Computed values

Q: What does DFT-PBE give for Ba2TiRuO6 (Amm2) (remark: doubtful)?
A: The magnetic moment per atom is 0.1 μB per atom.

Q: What does DFT-PBE give for WHfO4 (Cmmm)?
A: The average volume per atom is 12 Å^3/atom.

Q: What does DFT-r2SCAN give for tetragonal BaO2 (I4/mmm) (+1.5% uniaxial strain along [110])?
A: The conduction-band effective mass is 0.57 m_e.

Task: estimate the DFT-PBEsol result for Zn4S2SeTe (Pmm2) (remark: doubtful).
Answer: total (electronic + ionic) dielectric constant 10

Task: estimate the PBEsol0 result for rhombohedral BaTiO3 (-1.5% uniaxial strain along [0001]).
Answer: calculated energy gap 4.7 eV
In the lab, unstrained BaTiO3 (P4mm) shows a band gap of 3.1 eV (single crystal).

Task: estimate the DFT-PBE result for an atomically thin sheet of GeAs2STe3 (remark: doubtful).
Answer: E_vac − E_VBM 4.4 eV

Task: estimate the DFT-PBE result for Ta3WC4 (R-3m) (at 10 GPa).
Answer: calculated energy gap 0.0 eV

Task: estimate the DFT-PBEsol result for KBiHf2O6 (P4/mmm).
Answer: calculated minimum vertical band gap 2.712 eV

Q: What does DFT-PBE give for Mn2Fe4HgGe (R-3m) (remark: not the ground state)?
A: The a is 4.154 Å and the mean distance between the Fe site and its first-shell neighbors is 2.675 Å.

Q: What does DFT-r2SCAN give for BaAu2 (P6/mmm)?
A: The average volume per atom is 28 Å^3/atom.
In experiments on it, the volume is 27.44 Å³/atom (diffraction).

Q: What does HSE06@PBE give for ordered W0.25Mo0.75O2 (Pmm2)?
A: The calculated energy gap is 1.3 eV.

Q: What does revPBE give for ScGaN2 (P3m1)?
A: The ΔEf is -1.1 eV per atom.